DFT results

Experiment gives CrB2 (P6/mmm) a volume of 7.82 Å³/atom (diffraction).
Q: What does MACE-MPA-0 (machine-learned potential) give for AlB2-type chromium diboride?
A: The atomic volume is 7.5 A^3/atom.